Calculated properties

## C4H8CuN2O4 [P21/c], at 4 GPa
MVS results
largest on-site spin moment: 0.610 μB

## LaYCu2Ni2 [P-3m1]
r2SCAN results
D(E) averaged from about 0.2 eV below to about 0.2 eV above E_F: 0.643 states/eV per atom

## Pb2Co4MnTi [P4/nmm], at the lattice parameters of TiMnCo4Sn2
PBEsol results
D(E) averaged from about 0.4 eV below to about 0.4 eV above E_F: 0.539 states/eV per atom
spin polarisation of the electronic states near the Fermi level: 14.81 %
largest on-site spin moment: 3.288 μB

## InSiTe3, sheet, +3% biaxial strain in its plane
LDA results
electron affinity (EA): 4.72 eV

## WCoY2O6 [R-3]
PBEsol+DMFT results
largest persistent d-electron local moment in the paramagnet: 1.851 μB
instantaneous d-shell moment (maximum over sites): 1.923 μB

## Co4AgRu5 [P4/mmm]
rev-vdW-DF2 results
D(E) averaged from about 0.2 eV below to about 0.2 eV above E_F: 1.332 states/eV per atom
spin polarisation of the electronic states near the Fermi level: 2.60 %
largest on-site spin moment: 0.696 μB

## 1T-titanium ditelluride
LDA results
D(E) averaged from about 0.2 eV below to about 0.2 eV above E_F: 0.512 states/eV per atom
⟨v_F⟩: 4.006 10⁵ m/s

## PbNiK2O4 [P2/m], (100)-layered antiferromagnetic order
PBEsol results
largest on-site spin moment: 1.551 μB
ΔE relative to the ferromagnetic (FM) start: -14.35 meV per Ni atom

## Al3Au2 [P-3m1]
PET-OMAD-S (machine-learned potential) results
lowest Γ-point phonon frequency excluding acoustic modes (imaginary reported as negative): 33.97 cm⁻¹

## CaLu3Se4 [Cmmm]
PBEsol results
density ρ: 8.288 g/cm³
average nearest-neighbor distance ⟨d_NN⟩: 2.789 Å
cell length a: 7.965 Å
unit-cell edge length b: 11.21 Å
lattice parameter c: 3.953 Å
⟨d⟩ from the Lu site to its 6 NNs: 2.795 Å

## InZnNi6 [P-6m2], treated as non-magnetic
r2SCAN results
cell length a: 5.164 Å
lattice parameter c: 4.116 Å
density ρ: 9.298 g/cm³
average nearest-neighbor distance ⟨d_NN⟩: 2.493 Å

## Fe2CrCSn [P4/mmm]
PBEsol results
bulk modulus: 198 GPa

## ordered Mg0.25Cd0.75O [Cmmm], P2/m site ordering
N12 results
energy per atom referenced to the Cmmm atomic arrangement: 0.000 meV/atom

## In3AgHf4 [I4/mmm]
r2SCAN results
E_form: -0.17 eV atom⁻¹

## V2TaSi6 [C222]
SCAN results
remark: doubtful: it includes the strain energy of another functional's geometry
E_form: -0.41 eV atom⁻¹

## KCdCO3F [P-6m2], at 3 GPa
r2SCAN results
calculated E_g (direct): 2.830 eV
experiment: KCdCO3F (P-6m2) at ambient pressure: optical gap 5.11 eV (powder, diffuse reflectance)